DFT results

## ZnCaO$_2$ [Cmcm, #63]
B1WC results
theoretical band gap E$_g$: 3.7 eV

## BiY$_3$Ba$_4$O$_{10}$ [P1, #1]
HSE06 results
theoretical band gap E$_g$: 4.4 eV

## Ag$_2$CaSe$_2$ [P-3m1, #164], lattice parameters set to SrAg$_2$Se$_2$ values
N12-SX results
theoretical band gap E$_g$: 1.3 eV

## AlNiGe [F-43m, #216], under 8 GPa pressure
HSE06 results
theoretical band gap E$_g$: 0.0 eV

## AuAgZr [I4mm, #107]
PBEsol results
theoretical band gap E$_g$: 0.0 eV

## Ga$_2$MgSiN$_4$ [Pmm2, #25]
HISS results
theoretical band gap E$_g$: 3.8 eV

## HgNa$_2$Cl$_4$ [Cmmm, #65]
r2SCAN results
theoretical band gap E$_g$: 2.9 eV

## SnCa$_3$Se$_4$ [P4/mmm, #123], under 1 GPa pressure
HISS results
theoretical band gap E$_g$: 0.7 eV

## CuMgRbSe$_2$ [P2/c, #13], lattice parameters set to KMgCuSe$_2$ values
rev-vdW-DF2 results
theoretical band gap E$_g$: 2.2 eV

## InCsO$_2$ [R-3m, #166]
CAM-B3LYP results
theoretical band gap E$_g$: 6.6 eV

## GaIn$_3$SeS$_3$ [Pm, #6], -3% (001) biaxial strain, out-of-plane dimension fixed
HISS+SOC results
theoretical band gap E$_g$: 2.9 eV

## ordered GaP$_{0.4}$As$_{0.6}$ [C2, #5], lattice parameters set to In$_5$P$_2$As$_3$ values
M06-SX results
theoretical band gap E$_g$: 0.0 eV
observed: unstrained GaP0.4As0.6 (alloy, F-43m): band gap = 1.91 eV (300 K)

## ordered Zr$_{0.5}$Ti$_{0.5}$Te$_2$ [P2/m, #10], +2.4% (100) biaxial strain
HSE06+D3(BJ) results
theoretical band gap E$_g$: 0.0 eV

## Ruddlesden-Popper ZrBa$_2$O$_4$, -4.5% (001) biaxial strain
GW (G0W0 from r²SCAN) results
theoretical band gap E$_g$: 4.7 eV

## SbNTe [P2$_1$/c, #14]
sX-LDA results
remark: doubtful: the cell isn't fully relaxed
theoretical band gap E$_g$: 0.9 eV

## MgAs$_2$O$_6$ [P-31m, #162], [11-20] axis strained uniaxially by -2.4%
HSE06 results
theoretical band gap E$_g$: 5.6 eV

## HgBeS$_2$ [Cm, #8], +1.5% (001) biaxial strain
LDA results
theoretical band gap E$_g$: 1.0 eV

## α-PbO, under uniaxial strain of +3% in the [001] direction, other dimensions fixed
HSE06 results
theoretical band gap E$_g$: 2.0 eV
observed: unstrained PbO (P4/nmm): band gap = 1.94 eV (300 K, optical absorption)

## Rh$_2$Ni$_3$La [Cmmm, #65]
PBEsol results
theoretical band gap E$_g$: 0.0 eV

## NbTa$_2$MoC$_4$ [Pmmm, #47]
HSE06 results
theoretical band gap E$_g$: 0.0 eV

## sodium lithium strontium bromide NaLiSrBr4 [Cm], at 3 GPa
r²SCAN+rVV10 results
theoretical band gap E$_g$: 4.9 eV

## BaTiP2S8 [P-3]
vdW-DF-C09 results
theoretical band gap E$_g$: 0.7 eV

## Cd4Zn2SeS3Te2 [C2], -4.5% biaxial strain in the (001) plane, other dimensions held
HSE06 results
theoretical band gap E$_g$: 1.8 eV

## TiSiC2 [P3m1]
GLLB-SC results
theoretical band gap E$_g$: 2.1 eV

## Ni$_2$LaP$_2$ [I4/mmm, #139], under 7.5 GPa pressure
PBEsol results
theoretical band gap E$_g$: 0.0 eV
observed: Ni2LaP2 (I4/mmm) at ambient pressure: band gap = 0 eV (metallic, no gap)

## CrGaV2O8 [C2/m]
PBEsol+U results
theoretical band gap E$_g$: 2.8 eV

## Rh$_4$Ta$_3$Hf [Cm, #8], +0.8% (001) biaxial strain
HSE06 results
theoretical band gap E$_g$: 0.0 eV

## Mo$_2$WS$_2$Se$_4$ [Cm, #8]
HSE06+D3(BJ) results
theoretical band gap E$_g$: 1.2 eV

## CaF2-type CoSi$_2$
rVV10 results
theoretical band gap E$_g$: 0.0 eV

## MgHg4Se2Te3 [I-4m2]
N12 results
theoretical band gap E$_g$: 0.0 eV

## CdBa$_2$Se$_2$F$_2$ [P-4m2, #115]
PBEsol results
theoretical band gap E$_g$: 1.9 eV

## ZnIr$_2$V [P4/mmm, #123], under 4 GPa pressure
AM05 results
theoretical band gap E$_g$: 0.0 eV